DFT results

| Crystal | Symmetry | System | Method | Remark | Result | measured |
|---|---|---|---|---|---|---|
| BiSb | P2/m, monoclinic | (001) slab, 19.2 Å film | GGA-PBEsol | - | surface energy per unit area 0.31 J m⁻² | - |
| B2 LiMg | - | - | GGA-PBE | - | compression modulus 26 GPa | - |
| TaMo3S8 | P-6m2, hexagonal | N dopant on a S site (NS) (site 4 of 4), 4.17% N | r²SCAN+D3(BJ) | - | density of states within about 0.4 eV of the Fermi energy 0.182 states/eV per atom | - |
| 2H epsilon-GaSe | - | atomically thin sheet, 3 layers | r²SCAN+D3(BJ) | - | ionization energy 5.57 eV | GaSe (P-6m2): ionisation energy 5.4 eV (ultraviolet photoemission in ultrahigh vacuum) |
| zinc-blende CdO | - | (110) slab, 7.2 Å film | HSE | - | ionization energy 6.60 eV | - |
| FeCo2Ni3 | C2/m, monoclinic | (100) slab, 8.0 Å film | LDA | - | calculated band gap Eg 0.00 eV | - |
| zinc-blende InSb | - | (110) slab, 18.2 Å film | LDA | - | ⟨dNN⟩ 2.784 Å; geometric slab thickness excluding atomic radii 16.54 Å; minimum interatomic distance 2.767 Å | - |
| Cr2In | I4/mmm, tetragonal | (100) slab, 9.0 Å film | r²SCAN | - | ⟨dNN⟩ 2.360 Å; geometric slab thickness excluding atomic radii 8.300 Å; minimum interatomic distance 2.118 Å | - |
| KAuCl4 | P21/c, monoclinic | Pt dopant on an Au site (PtAu) (site 2 of 2), 1 in 4 | GGA-PBE | - | total spin moment per cell 1.006 μB; largest atomic spin magnetic moment 0.479 μB | - |
| TiMoSi2 | - | thin (100)-oriented layer, about 8 Å thick (on the ordered crystal's own axes), with Ta for the outermost Ti | PBE+rVV10L | - | WF 4.55 eV | - |
| zinc-blende AlP | F-43m | (110) surface, 9.7 Å film | GGA-PBE | doubtful: it includes the strain energy of another functional's geometry | surface energy per unit area 0.90 J m⁻² | - |
| Ge3SSeTe | Cm, monoclinic | (010) slab, 4.0 Å film | GGA-PBEsol | - | calculated band gap Eg 0.83 eV | - |
| hexagonal ReB2 | - | Cr dopant on a Re site (CrRe), 1 in 8 | r²SCAN | - | density of states within about 0.4 eV of the Fermi energy 0.249 states/eV per atom | - |
| YAl4N5 | I4/m | - | SevenNet-0 (machine-learned potential) | - | formation energy per atom -1.13 eV per atom | - |
| TaWSi4 | C2/m, monoclinic | neutral W vacancy (VW), 36-atom cell | r²SCAN | - | density of states within about 0.4 eV of the Fermi energy 0.274 states/eV per atom | - |
| NbTiS4 | P-6m2 | neutral Nb vacancy, 24-atom cell | PBE+D3(BJ) | - | density of states within about 0.4 eV of the Fermi energy 0.495 states/eV per atom | - |
| ordered AlSe0.25S0.75 | P3m1, trigonal | - | PBE+D3(BJ) | - | calculated maximum gap around the Fermi energy 1.268 eV; calculated highest occupied to lowest unoccupied eigenvalue gap 1.268 eV | - |
| ZrPt2Se3Te3 | Cm | sheet, 1 layer | r²SCAN+D3(BJ) | - | ⟨dNN⟩ 2.592 Å; out-of-plane distance between the outermost atoms 3.338 Å; a-axis lattice constant 3.841 Å; lattice parameter b 19.38 Å | - |
| ordered InSe0.75S0.25 | Pmn21, orthorhombic | atomically thin sheet, 1 layer | PBE+D3(BJ) | - | energy of cleavage 0.29 J m⁻² | - |
| orthorhombic ZnSiN2 | Pna21 | (100) surface, 13.1 Å film | r²SCAN | - | ionization energy 5.65 eV | - |
| Ag3Al4 | R3m | - | MACE-MPA-0 (machine-learned potential) | - | mean atomic volume 16.8 Å³ per atom | - |
| rhombohedral WS2 | - | - | optB88-vdW | doubtful: it includes the strain energy of another functional's geometry | formation energy per atom -1.01 eV per atom | WS2 (P63/mmc): formation enthalpy -0.8962 eV/atom (thermochemical tables) |
| MgAl3B8 | Pmmm | neutral Al vacancy (site 1 of 2), 48-atom cell, from the pure elements | r²SCAN | doubtful | formation enthalpy 0.54 eV | - |
| Si6As5P | - | atomically thin sheet | GGA-PBEsol | - | ΔE_mix vs. isostructural 2D SiP and 2D SiAs 3.175 meV atom⁻¹ | - |
| AuAlC2N4 | C2/m, monoclinic | (010) slab, 7.9 Å film | GGA-PBE | - | calculated lowest direct bandgap 2.311 eV | - |
| Sr2TiSnO6 | P4/mmm | - | LDA+U | - | mean atomic volume 12.5 Å³ per atom | - |
| ordered In0.5Ga0.5Se | R3m, rhombohedral | - | MS2 | - | calculated band gap Eg 0.69 eV | - |
| ordered Sn0.5Si0.5O2 | - | thin (100)-oriented layer, about 9 Å thick (on the ordered crystal's own axes), with S for the outermost O | GGA-PBE | - | ionization energy 6.25 eV | - |
| ordered Ge0.5Si0.5O2 | P21/c, monoclinic | - | GGA-PBEsol | - | a-axis lattice constant 5.118 Å; lattice parameter b 4.320 Å; unit-cell parameter c 5.117 Å | - |
| La4HfTi3O14 | R-3m, rhombohedral | - | GGA-PBE | - | formation energy per atom -3.36 eV per atom | - |
| AuCu | Pmmn, orthorhombic | (100) slab, 7.0 Å film | MACE-MPA-0 (machine-learned potential) | - | surface energy per unit area 1.10 J m⁻² | - |
| CsInO2 | P63/mmc, hexagonal | (11-20) slab, 3.4 Å film | GGA-PBEsol | - | ionization energy 4.39 eV | - |